First-principles data

When TaW3Ru2 (Cmm2) is calculated with DFT (LDA), the volume is 15 Å³ per atom. We ran DFT-HSE06 on MgLiVO4 (Cmcm) (external pressure of 5 GPa) and found that its lowest optical phonon at the zone centre (negative if imaginary) is 115.7 cm⁻¹. We ran PET-OMat-S (machine-learned potential) on Cd4Hg3S6Se (R3m) (external pressure of 1 GPa) (remark: without LO-TO splitting) and found that its highest zone-center phonon is 285 cm⁻¹. We ran DFT-PBEsol on SiTe2 (Fdd2) and found that its volume is 37 Å³ per atom. We ran PET-MAD-S 1.6 (machine-learned potential) on Na2CuSnCl6 (R3) (remark: without LO-TO splitting) and found that its highest zone-center phonon is 235 cm⁻¹. When CaLaPd2As2 (P-3m1) (+1.2% uniaxial strain along [11-20]) is calculated with OFR2, the density of states within about 0.2 eV of the Fermi level is 0.295 states/eV per atom. When Sn2S2SeTe (P3m1) (+1% [1-100] uniaxial strain) is calculated with HSE06+D3(BJ), the density of states within about 0.2 eV of the Fermi level is 0.114 states/eV per atom, the energy relative to the unstrained cell is 0.577 meV/atom and the uniaxial stress, positive in tension is 0.661 GPa. When Ga6P3Sb2As (Cm) is calculated with DFT-PBEsol, the bulk modulus is 68 GPa. We ran HSEsol on C54 RuAl2 and found that its calculated band gap is 0.6 eV. Experimentally, RuAl2 (Fddd) has a band gap of 0.3 eV (polycrystal, 95% dense, Arrhenius fit of resistivity above 500 K). When Ga3SbNAs3 (Pmm2) is calculated with DFT-r2SCAN, the formation energy is 0.0 eV per atom. We ran evGW0@r2SCAN on KNa5H4F2 (Cm) and found that its calculated band gap is 6.9 eV. We ran AFQMC on Ba3BeN2S (P4/mmm) and found that its cohesive energy is 4.257 eV/atom. When ordered Ga0.5Al0.5P (P3m1) (+1% [11-20] uniaxial strain) is calculated with DFT (LDA), the volume is 20 Å³ per atom. When Zr5In (Cmmm) is calculated with DFT-PBEsol, the calculated band gap is 0.0 eV. We ran DFT-HSE06 on delafossite PdCoO2 and found that its volume is 10 Å³ per atom. We ran DFT-r2SCAN on thortveitite-type Sc2Ge2O7 (C2/m) and found that its lowest optical phonon at the zone centre (negative if imaginary) is 32.05 cm⁻¹, its mean electronic relative permittivity is 3.576 and its long-wavelength refractive index (mean over directions) is 1.891. Experimentally, it has a refractive index of 1.847.